DFT results

According to r²SCAN + Landauer transport, Mo at the (10-11)[1-210] symmetric tilt grain boundary in hcp Ru (Ru-site substitution, solute areal density 2.53 nm⁻²) (remark: this method missed its lab check on pure metals' clean boundaries; may not be converged) has an impurity-induced excess boundary resistance (resistance × area) of 0.059 fΩ m², an ASR (area-specific resistance) of 0.343 fΩ m², an average probability of electron reflection of 35.8 % and a conductance per area from the Landauer formula of 1.043 ×10¹⁵ S/m². At the r²SCAN level, cleavage fracture on (100) planes in RuAl (space group No. 221) (cleaved between atomic layers 1.49 Å apart, one surface Ru-terminated and the other Al-terminated) (remark: r2SCAN probably overstates the clean faces' magnetism) shows a tensile stress across the cleavage plane when rigidly opened by 0.15 Å of 17.3 GPa, a tensile stress across the cleavage plane when rigidly opened by 0.3 Å of 28.6 GPa, a tensile stress across the cleavage plane when rigidly opened by 0.45 Å of 35.1 GPa, a tensile stress across the cleavage plane when rigidly opened by 0.6 Å of 36.8 GPa, a tensile stress across the cleavage plane when rigidly opened by 0.67 Å of 37.0 GPa and a tensile stress across the cleavage plane when rigidly opened by 0.8 Å of 36.3 GPa. At the PBE0-D3(BJ)//ωB97X-D3(BJ) level, the gas-phase ion-pair formation e⁻ + Ni(MeCp)F → NiF⁻ + MeCp⁺ + e⁻ (remark: not checked against measurements; a ground state's spin is unsure) shows a thermochemical reaction threshold ΔE(0 K) of 10.01 eV. According to PBE0-D3(BJ) on r²SCAN+rVV10 geometries, one N2 molecule in organosilicate glass (SiCOH) with CH2 as a quarter of its bridges (modelled as Si32C16O48H32) (at one cell's bottleneck, in a ring of 7 Si, 1 C and 6 O atoms, centred 1.53 Å from the nearest atom of the undisturbed glass, closest contact N to H 2.38 Å) (remark: not checked against measurements; the glass is a bond-switching model; the top is approximate, as no saddle converged) has an overall permeation barrier along the optimal minimum-energy path (MEP) through the glass, referenced to the isolated gas species of 0.97 eV and an activation energy for diffusion, from the most stable site to the top of the easiest path through the glass of 1.27 eV. According to r²SCAN, an O atom (bonded to 1 In, 1 Ga and 1 Zn; 2.98 Å from the defect) at an O vacancy holding one H (charge -1; as H on metal; the missing O was bonded to 2 In and 1 Zn; nearest metals Zn at 1.4 Å, Ga at 1.5 Å, In at 2.4 Å, Zn at 2.9 Å and Zn at 3.5 Å) in a-InGaZnO4 model prepared by cooling at 3 K/ps (remark: not checked against measurements; a learned potential made the glass; metals trap two of the electrons, and in HSE06 such forms are almost never as stable as charge +1; without the cell's charged background, about 0.2 eV higher per unit of positive charge; with the core hole its sign may differ) has an O 1s BE shift (initial state only) vs. mean O BE of the defect-free film of 0.22 eV and an O 1s BE shift (initial state only, same atom, defective minus pristine) of 0.22 eV. According to transition-state theory on ωB97M(2)//PBE0-D3(BJ), the gas-phase reaction AlEt3 + HF → AlEt2F + C2H6 (remark: not checked against measurements; the reactants first form a complex; the barrier from the reactants' complex may be much higher) has a log10 of the rate per molecule in s⁻¹ at a co-reactant partial pressure of 100 Pa and 200 °C of 5.4, a log10 of the rate per molecule in s⁻¹ at a co-reactant partial pressure of 100 Pa and 300 °C of 5.0 and a log10 of the rate per molecule in s⁻¹ at a co-reactant partial pressure of 100 Pa and 400 °C of 4.7. According to optB88-vdW//rev-vdW-DF2, Co(cyclo[CCHCHCHCH]) adsorbed on Co(0001) (remark: the same calculation in rev-vdW-DF2 missed its lab check) has a formation energy relative to Co(s), CH4(g) and H2(g) of 5.88 eV. At the transition-state theory on r²SCAN+rVV10 level, the reaction MoCl5 → MoCl4* + Cl* at a full inhibitor layer of 1-hexyne (bound by BuCCH → C6H9* + ½ H2; 5.6 per nm²) on clean (100) surface of TiN (surface cell area 1.78 nm², p = 10 Pa) (remark: not checked against measurements; from a constrained structure, not a true saddle; the adsorbed precursor is ionized, so this holds only at about one per cell; the inhibitors move aside, over an unknown barrier; the rate leaves out the wait in a deeper state, so may be far too fast; the top may be a constrained point on the way into the layer; with estimated vibrations) shows an Ea(from adsorbed state, 400 °C) in the Arrhenius rate law of 0.86 eV, a log10 of the prefactor of the reaction from the adsorbed state in s⁻¹ at 400 °C of 12.2 and a log10 of the rate constant from the adsorbed state in s⁻¹ at 400 °C of 5.7. At the r²SCAN level, the vacancy-mediated Al self-diffusion jump in HfAl (space group No. 63) (4.27 Å hop along (0, 0, 1) in fractional coordinates) (remark: not checked against measurements; another atom leaves its site on the way) shows an energy barrier Eb of 5.26 eV. At the RPBE-D3//r²SCAN+rVV10 level, acetylacetone (enol) adsorbed on hydroxylated bixbyite In2O3(111), with 3.4 bridging OH per nm² (coverage 0.56 per nm², reacted: split into C5H7O2 (on In) and H (on O), 1 O-H bond opened) (remark: not checked against measurements; other products may be lower) shows a reactive chemisorption energy, gas-phase reference (negative = exothermic) of -1.17 eV. At the r²SCAN+rVV10 level, an O vacancy near the SiO2/Si0.5Ge0.5(001) interface, Si0.5Ge0.5 coherently strained to Si (0.9 Å into the Si0.5Ge0.5 from interface 1, total charge 0, reaction: Si-Si + H2 → Si-H + H-Si) (remark: one path at one site in one model; not checked against measurements) shows a saddle-point energy relative to the neutral site and H2 at infinite separation of 1.48 eV and a relative energy of the final state (zero: separated neutral site and H2 gas molecule) of -0.55 eV. At the r²SCAN on HSE06 geometries level, molybdenum replacing hafnium (MoHf) in m-HfO2 (charge +1, spin 1/2, about C1 symmetry, nucleus: O with 1 Mo at 2.05 Å and 3 Hf at 2.18 to 2.29 Å, 2.05 Å from the atom with the most spin) (remark: in a test radical the isotropic part was over 25% off the all-electron value) shows an isotropic part of the ¹⁷O hyperfine tensor of -1.40 MHz and a ¹⁷O dipolar hyperfine coupling T (A∥ = a_iso + 2T) of -3.44 MHz. At the PBE0-D3(BJ) on r²SCAN+rVV10 geometries level, the reaction Si-F + H2O → Si-OH + HF of one molecule with one Si-F bond in FSG dielectric (SiOF) with [F] = 7 at.% (Si36F8O68) (one site selected for low final-state energy, d(Si–F) = 1.58 Å, attacked Si with 1 F and 3 O neighbors, leaving F with 1 Si) (remark: barely checked against measurements; the glass is a bond-switching model; probably about 0.2 eV too low, to judge by coupled cluster on molecules) shows a relative TS energy ΔETS (w.r.t. the gas-phase reactant and guest-free glass) of 1.12 eV and an activation barrier ΔE‡ referenced to the molecule's most stable precursor state at the bond of 1.62 eV. At the CCSD(T)//PBE0-D3(BJ) level, the gas-phase reaction TaBr4 → TaBr3 + Br (remark: not checked against measurements; a ground state's spin is unsure) shows an enthalpy of reaction at 298 K of 367.8 kJ mol⁻¹. At the PW6B95-D3(BJ)//ωB97X-D3(BJ) level, an intermediate of the gas-phase ligand exchange Al(N(CH3)2)3 + AlH3 → AlH(N(CH3)2)2 + AlH2(N(CH3)2) (singlet, both breaking and forming bonds present) (remark: not checked against measurements) shows an enthalpy change from the free reactants at 298 K of -174.1 kJ mol⁻¹. According to ωB97M-V//ωB97X-D3(BJ), gaseous RhS2 (name: rhodium disulfide) (remark: the doublet is spin-contaminated, so the true gap may differ much; a ground state's spin is unsure; a species has a lower, rearranged form) has an electronic energy difference E(doublet) − E(quartet) of 0.00 eV. At the r²SCAN level, Rh3Te2 (space group No. 63) (lattice constants a < c < b) shows a lattice parameter a of 3.716 Å, a b lattice parameter of 12.539 Å and a lattice parameter c of 7.749 Å. As measured, it has a = 3.697, b = 12.446, c = 7.694 Å (diffraction, on the paper's own axes). According to rev-vdW-DF2, O adatom layer on the (211) face of iridium (slab area 1.09 × 10⁻¹⁴ cm² per cell) has an adsorbate formation energy averaged over the layer, 14.6 nm⁻², with the chemical potential set by O2(g) of -1.52 eV and an adsorbate formation energy averaged over the layer, 16.4 nm⁻², with the chemical potential set by O2(g) of -1.43 eV. According to r²SCAN+rVV10, HCl adsorbed on GaAs(100)-(2×2), ending in As-S pairs (coverage 0.78 × 10¹⁴ cm⁻², molecular state) has a closest H···S hydrogen-bonding contact, adsorbate Cl-H as donor of 2.20 Å and a maximum change in Cl–H bond length upon adsorption of 0.035 Å. At the r²SCAN+rVV10 level, polar orthorhombic (Pca21) ZrO2 with Gd on 6.25% of the cation sites and compensating vacancies on 1.56% of the O sites ((111) film at +2% biaxial strain, one quasi-random Zr30Gd2O63 cell) shows a volume per cation site of 35.17 Å³, an average polar distortion amplitude per anion, measured from the fluorite positions of 0.233 Å and an average in-plane stress (positive = tensile, negative = compressive) of 6.2 GPa. At the rev-vdW-DF2 level, the loss of one H atom from adsorbed CH2 to the Al/Ni-terminated NiAl(110) surface, leaving CH* and H* shows a r(C···H) of the scissile bond in the transition structure of 1.61 Å, an imaginary frequency of the transition state (magnitude, rigid slab) of 778 1/cm, a net charge on the adsorbate at the saddle point (Bader partitioning) of -1.28 e and a ZPE correction to Ea,fwd of -0.09 eV. According to r²SCAN with HSE06 band edges, Cd on Si's site in Si2ON2 (space group Cmc21) (remark: an unsure finite-size correction; the host's gap may be too narrow; the carriers probably lie mostly on the host's atoms) has a transition level (4−/2−) above Ev of 6.10 eV and a transition level (4−/2−) below Ec of 0.52 eV. At the LDA level, Ga/F co-doped ZrO2 (antipolar o-phase, Pbca, 6.25% Ga on cation sites, 3.12% F on anion sites) (0 GPa, Zr30Ga2O62F2 quasirandom supercell, single configuration) (remark: not checked against measurements) shows an energy above the polar orthorhombic phase (Pca2_1) of 0.6 meV per formula unit. According to r²SCAN, Cl_O in amorphous In-Ga oxide (In:Ga = 1:1) (mean over sites, EF = E_CBM, vs. ½Cl2 and ½O2) (remark: a learned potential made the glass; not checked against measurements; some of its traps are shallow in r2SCAN, and may ionise in a larger cell) has a defect formation energy, q = -1 of 3.74 eV.